When CuMo2Cl7 (space group P-1, No. 2) is calculated with DFT-r2SCAN, the enthalpy of formation is -1.07 eV atom⁻¹.
We ran DFT-PBE on Cs2O (space group Pbcn, No. 60) and found that its enthalpy of formation is -0.91 eV atom⁻¹. As measured, Cs2O (hexagonal, R-3m) has a formation enthalpy of -346 kJ/mol (298 K).
We ran DFT-r2SCAN on K3YIr2O9 (space group P-3m1, No. 164) and found that its enthalpy of formation is -1.67 eV atom⁻¹.
When SrAg4In (space group P-6m2, No. 187) is calculated with DFT-r2SCAN, the enthalpy of formation is -0.23 eV atom⁻¹.
We ran DFT-PBE on TmCuSi (space group P63/mmc) and found that its enthalpy of formation is -0.67 eV atom⁻¹.
When CsSn2Cl5 (space group I4/mcm, No. 140) is calculated with HSEsol, the enthalpy of formation is -1.37 eV atom⁻¹.
When KWF6 (space group Imm2, No. 44) is calculated with r2SCAN+U, the enthalpy of formation is -2.90 eV atom⁻¹. Measurements on KWF6 (phase not stated) find a formation enthalpy of -2224 kJ/mol, or -2.881 eV/atom (single crystal).
We ran DFT-r2SCAN on HfZr2VAl3 (space group P-6m2, No. 187) and found that its enthalpy of formation is -0.32 eV atom⁻¹.
When BaAgPb (space group P63/mmc) is calculated with DFT-r2SCAN, the enthalpy of formation is -0.47 eV atom⁻¹.
We ran DFT-r2SCAN on UB2O6 (space group C2/c, No. 15) and found that its enthalpy of formation is -2.88 eV atom⁻¹. As measured, UB2O6 (C2/c) has a formation enthalpy of -2543 kJ/mol (298.15 K, reaction calorimetry).
We ran r2SCAN+rVV10 on Zn(OCN)2 (space group C2/m, No. 12) and found that its enthalpy of formation is -0.64 eV atom⁻¹.
We ran r2SCAN+rVV10 on Cs2TaBr4F2 (space group C2/m, No. 12) and found that its enthalpy of formation is -2.18 eV atom⁻¹.
We ran DFT-PBE on Cs3MoF6 (space group P-31c, No. 163) and found that its enthalpy of formation is -2.61 eV atom⁻¹.
When SrCd2 (space group Fd-3m, No. 227) is calculated with DFT-r2SCAN, the enthalpy of formation is -0.34 eV atom⁻¹.
We ran r2SCAN+D4 on delafossite LaCuO2 and found that its enthalpy of formation is -2.51 eV atom⁻¹.
When WNiB (space group Cmcm, No. 63) is calculated with DFT-r2SCAN, the enthalpy of formation is -0.28 eV atom⁻¹.
We ran r2SCAN+D4 on SOCl3 (space group P1, No. 1) and found that its enthalpy of formation is -0.55 eV atom⁻¹.
When Hf3Si2 (space group P4/mbm) is calculated with DFT-PBE, the enthalpy of formation is -0.80 eV atom⁻¹.
When SrNi12B6 (space group R-3m, No. 166) is calculated with DFT-r2SCAN, the enthalpy of formation is -0.35 eV atom⁻¹.
We ran DFT-r2SCAN on SrEuAs2 (space group P63/mmc, No. 194) and found that its enthalpy of formation is -1.31 eV atom⁻¹.
We ran DFT-r2SCAN on RbBa2Ta3O10 (space group I4mm) and found that its enthalpy of formation is -3.12 eV atom⁻¹.
When Co2WGa (space group Fm-3m, No. 225) is calculated with DFT-r2SCAN, the enthalpy of formation is -0.02 eV atom⁻¹.
We ran r2SCAN+rVV10 on InSeF (space group P3m1, No. 156) and found that its enthalpy of formation is -1.41 eV atom⁻¹.
When BaV6O11 (space group P63/mmc, No. 194) is calculated with DFT-r2SCAN, the enthalpy of formation is -2.80 eV atom⁻¹.